{"compound": "tetragonal scandium tantalate", "space_group": "I4̄m2, No. 119", "method": "SevenNet-l3i5+D3(BJ) (machine-learned potential)", "remark": "without LO-TO splitting", "maximum zone-center phonon frequency (no LO-TO splitting) [cm⁻¹]": 665}
{"compound": "LaLuO3", "space_group": "P21/m", "method": "MACE-MPA-0 (machine-learned potential)", "remark": "without LO-TO splitting", "maximum zone-center phonon frequency (no LO-TO splitting) [cm⁻¹]": 529}
{"compound": "Bi2Br3I3", "space_group": "Cm", "method": "MACE-MPA-0+D3(BJ) (machine-learned potential)", "remark": "without LO-TO splitting", "maximum zone-center phonon frequency (no LO-TO splitting) [cm⁻¹]": 160}
{"compound": "rhombohedral CaSiGe", "space_group": "R3m, No. 160", "method": "DFT-PBEsol", "remark": "without LO-TO splitting", "maximum zone-center phonon frequency (no LO-TO splitting) [cm⁻¹]": 330}
{"compound": "tetragonal Fe-Ni compound FeNi₂", "space_group": "I4/mmm, No. 139", "method": "DFT-PBE", "remark": "without LO-TO splitting", "maximum zone-center phonon frequency (no LO-TO splitting) [cm⁻¹]": 279}
{"compound": "hexagonal hafnium zirconium nitride (HfZrN₂)", "space_group": "P6̄m2, No. 187", "method": "DFT-PBEsol", "remark": "without LO-TO splitting", "maximum zone-center phonon frequency (no LO-TO splitting) [cm⁻¹]": 656}
{"compound": "orthorhombic In₃NPAs", "space_group": "Imm2, No. 44", "method": "SevenNet-0 (machine-learned potential)", "remark": "without LO-TO splitting", "maximum zone-center phonon frequency (no LO-TO splitting) [cm⁻¹]": 367}
{"compound": "orthorhombic Au-Cu-Sn compound AuCuSn₂", "space_group": "Pnnm, No. 58", "method": "PET-OMat-S (machine-learned potential)", "remark": "without LO-TO splitting", "maximum zone-center phonon frequency (no LO-TO splitting) [cm⁻¹]": 204}
{"compound": "monoclinic Ni₂GeSi", "space_group": "P2₁/m, No. 11", "method": "DFT-PBEsol", "remark": "without LO-TO splitting", "maximum zone-center phonon frequency (no LO-TO splitting) [cm⁻¹]": 389}
{"compound": "PtNiGeSi", "space_group": "P4mm", "method": "DFT-PBEsol", "remark": "without LO-TO splitting", "maximum zone-center phonon frequency (no LO-TO splitting) [cm⁻¹]": 305}
{"compound": "Sc4AlN5", "space_group": "C2/m", "method": "PET-OMAD-S (machine-learned potential)", "remark": "without LO-TO splitting", "maximum zone-center phonon frequency (no LO-TO splitting) [cm⁻¹]": 663}
{"compound": "MgCoF4", "space_group": "Cmmm", "method": "DFT-PBEsol", "remark": "without LO-TO splitting", "maximum zone-center phonon frequency (no LO-TO splitting) [cm⁻¹]": 501}
{"compound": "rhombohedral GaAlNP", "space_group": "R3m, No. 160", "method": "MACE-MPA-0 (machine-learned potential)", "remark": "without LO-TO splitting", "maximum zone-center phonon frequency (no LO-TO splitting) [cm⁻¹]": 591}
{"compound": "orthorhombic boron nitride", "space_group": "Fmm2, No. 42", "method": "rev-vdW-DF2", "remark": "without LO-TO splitting", "maximum zone-center phonon frequency (no LO-TO splitting) [cm⁻¹]": 1347, "experiment": "BN (hexagonal, P63/mmc): highest zone-centre phonon 1370 cm⁻¹ (Lorentz oscillator parameters from literature infrared data)"}
{"compound": "orthorhombic potassium sodium chloride (KNa₂Cl₃)", "space_group": "Immm, No. 71", "method": "PET-OMat-S (machine-learned potential)", "remark": "without LO-TO splitting", "maximum zone-center phonon frequency (no LO-TO splitting) [cm⁻¹]": 197}
{"compound": "trigonal magnesium cadmium zinc oxide (Mg₂CdZnO₄)", "space_group": "P3m1, No. 156", "method": "DFT-PBEsol", "remark": "without LO-TO splitting", "maximum zone-center phonon frequency (no LO-TO splitting) [cm⁻¹]": 614}